Computed values

We ran r²SCAN on cubic CuRu2Mo [#225] and found that its V/N is 14 Å³ per atom.
We ran the learned potential PET-MAD, at its own relaxed structure and not DFT's on tetragonal K3BN2 [#139] and found that its mean atomic volume of the MLFF-optimized structure is 19.72 Å³ per atom, its ML-potential energy of formation for structures optimised with the same potential is -0.537 eV/atom and its energy relative to competing phases from a machine-learning potential at its own optimized geometries is 46 meV/atom.
We ran r2SCAN+rVV10 on Co3Sn3As4 [Fm-3m] and found that its ΔEf is 0.1 eV/atom.
When orthorhombic RuCaBa2Sb3 [#64] is calculated with r²SCAN, the crystal density is 5.22 g cm⁻³, the energy relative to competing phases is 190 meV/atom and the atomisation energy per atom is 3.71 eV/atom.
In experiments on B6As (boron carbide type, rhombohedral, R-3m), the density is 3.583 g/cm³ (300 K, X-ray). We ran r²SCAN on B6As [Pmna] and found that its crystal density is 3.48 g cm⁻³, its energy relative to competing phases is 174 meV/atom and its atomisation energy per atom is 5.75 eV/atom.
We ran r²SCAN on the trigonal CoFeMn(10-13) surface [#164] and found that its work function is 4.4 eV.
As measured, BiBO3 (P21/c) has a volume of 13.07 Å³/atom (diffraction). We ran r2SCAN+rVV10 on rhombohedral BiBO3 [#160] and found that its V/N is 12 Å³ per atom.
We ran r2SCAN+rVV10 on triclinic SnGaAgO2 [#1] and found that its crystal density is 7.55 g cm⁻³, its energy relative to competing phases is 58 meV/atom, its atomisation energy per atom is 4.38 eV/atom and its Fermi-level density of states is 0.09 per eV per atom.
We ran r2SCAN+rVV10 on Ni3Ga2Sb4 [P-3m1] and found that its computed E_gap is 0.0 eV.
When rhombohedral CrTi17O3 [#160] (double counting: fixed, bands: r2scan, kelvin: 600) is calculated with r2SCAN+DMFT at 600 K with a fixed double counting, the minimum of the magnetic-ion character at the VBM and at the CBM (DMFT, 0 if gapless or if the gap is set by a wide band) is 0.00 %.
We ran r2SCAN+rVV10 on rhombohedral Bi2PbAg2Sr2Ba2Te6 [#166] and found that its ΔEf is -1.1 eV/atom.
We ran DD-RSH-CAM on AlPO4 [Fmmm] and found that its offset of the lowest direct gap above the band gap calculated with DD-RSH-CAM is 0.01 eV.
When monoclinic PdDy2GeO6 [#11] is calculated with r²SCAN, the ΔEf is -2.6 eV/atom.
We ran r²SCAN on Cu2MoO3 [Pm] and found that its V/N is 13 Å³ per atom.
We ran r2SCAN+rVV10 on monoclinic BeS2C2N2 [#5] and found that its ΔEf is -0.1 eV/atom.
We ran r²SCAN on cubic InTaRu2 [#225] and found that its V/N is 16 Å³ per atom.
When Mn2AlGe [P4/mmm] is calculated with r²SCAN, the magnetic moment is 0.0 μB/atom.
When orthorhombic ZrSc2 [#63] is calculated with r²SCAN, the ΔEf is 0.0 eV/atom.
When K2CuO2 [Immm] is calculated with HSE, the computed E_gap is 3.2 eV.
When the orthorhombic Co3B(131) surface [#63] is calculated with r²SCAN, the surface energy per unit area is 2.6 J m-2.
When rhombohedral MnTa [#166] is calculated with r²SCAN, the modulus of rigidity is 99 GPa and the elastic modulus (E) is 245 GPa.
When Mg3CdPb2 [P-4m2] is calculated with r²SCAN, the crystal density is 6.18 g cm⁻³, the atomisation energy per atom is 2.06 eV/atom and the Fermi-level density of states is 0.104 per eV per atom.
We ran PBEsol+DMFT at 600 K, paramagnetic on BaRuF5 [P212121] (double counting: following, bands: pbesol, kelvin: 600) and found that its DMFT band gap in the paramagnetic phase is 1.9 eV, its largest dynamically screened local magnetic moment along a single axis in the paramagnetic phase (DMFT) is 0.96 μ_B and its largest equal-time local moment along one axis in DMFT is 1.23 μ_B.
We ran r2SCAN+rVV10 on orthorhombic ordered ZnSe0.5S0.5 [#29] and found that its crystal density is 4.82 g cm⁻³, its energy relative to competing phases is 7 meV/atom and its atomisation energy per atom is 3.18 eV/atom.